Simulation summary

- ε-FeSi-type nickel monosilicide: r2SCAN meta-GGA cell parameter a 4.465 Å, crystal density 6.474 g/cm³, avg. NN distance r_NN 2.334 Å [experimental value: NiSi (Pnma): density 5.93 g/cm³]
- GaTi3N (P4/mbm): GGA-PBEsol N(E) within ~0.4 eV of E_F 0.823 states/eV per atom, VRH shear modulus G 62.20 GPa, Hill Young's modulus E_H 167.2 GPa, elastic stiffness c11 289.2 GPa, elastic stiffness c12 110.5 GPa, elastic stiffness c13 140.8 GPa
- Rh2La2Sb (Immm): r2SCAN+SOC N(E) within ~0.2 eV of E_F 0.475 states/eV per atom
- Al2GaN3 (Immm), -0.75% (010) biaxial strain: G0W0+BSE index of refraction at 589 nm (excitons included) 2.360 [experimental value: Al2GaN3 (alloy, P63mc): refractive index 2.211 (film, along c, prism coupling at 632.8 nm)]
- Zn3BN3 (P4/mmm): AM05 N(E) within ~0.2 eV of E_F 0.066 states/eV per atom
- ZnCa (Cmcm): r2SCAN meta-GGA N(E) within ~0.2 eV of E_F 0.747 states/eV per atom, average Fermi velocity 4.970 10⁵ m/s
- V5Mo2 (R-3m): GGA-PBEsol atomic volume 13.6 A^3/atom
- Sn2Cu2Ca (C2/m): PET-MAD-S 1.6 (machine-learned potential) bulk modulus 65 GPa
- γ-CuTi (P4/nmm), +1.2% (100) biaxial strain: GAM (remark: without LO-TO splitting) maximum zone-center phonon frequency (no LO-TO splitting) 307 cm⁻¹
- InRb2CsCl6 (R3): GGA-PBEsol (remark: without LO-TO splitting) maximum zone-center phonon frequency (no LO-TO splitting) 263 cm⁻¹
- BaSiF6 (barium fluosilicate) (Fm-3m): N12 heat of formation -3.63 eV per atom [experimental value: BaSiF6 (R-3m): formation enthalpy -2894 kJ/mol (298 K)]
- ordered Ge0.2Si0.8C (R3m): GFN1-xTB (tight binding) atomic volume 11.5 A^3/atom
- KGaO2 (potassium metagallate) (I-42d): GGA-PBEsol hole effective mass (harmonic mean over directions) 2.067 m_e, VRH shear modulus G 28.74 GPa, Hill Young's modulus E_H 75.25 GPa, elastic stiffness c11 146.9 GPa, elastic stiffness c12 42.58 GPa
- Ag2H6N2IBr (Pm): r2SCAN meta-GGA static relative permittivity 7.1
- AlInCu2S4 (I-42m), -1.5% uniaxial strain parallel to [001]: r2SCAN meta-GGA lowest ω_opt(Γ) (< 0 if imaginary) 72.81 cm⁻¹
- CaMg7SeSTe6 (Pm): TASK calculated energy gap 4.41 eV
- Cr2VS6 (P-31m): rVV10 N(E) within ~0.4 eV of E_F 0.657 states/eV per atom, spin polarization ratio near the Fermi energy 71.38 %, frequency of the highest optical mode at Γ in the computed cell 331.3 cm⁻¹, largest local spin magnetic moment μ_spin 2.352 μ_B
- ordered HgS0.25Se0.75 (Pm): HSE06 hybrid DFT calculated energy gap 0.00 eV
- CaAl2O4 (calcium monoaluminate) (P2_1/m): GGA-PBEsol (remark: without LO-TO splitting) maximum zone-center phonon frequency (no LO-TO splitting) 734 cm⁻¹
- Ni3Sn-type InNi3, -2.4% uniaxial strain parallel to [1-100]: r2SCAN meta-GGA lowest ω_opt(Γ) (< 0 if imaginary) 83.23 cm⁻¹
- YRbS2 (P6_3/mmc): HSE06 hybrid DFT calculated energy gap 3.37 eV [experimental value: YRbS2 (R-3m): band gap 4.04 eV (doped, band edge in photoluminescence excitation)]
- ZrMg2O4 (C2/m): LDA+U electron effective mass m* 0.76 m_e
- KSbSe2 (C2/c), using the KSbS2 cell parameters: BEEF-vdW calculated energy gap 1.11 eV
- CdGaAsS (R3m): r2SCAN meta-GGA hole effective mass (harmonic mean over directions) 0.150 m_e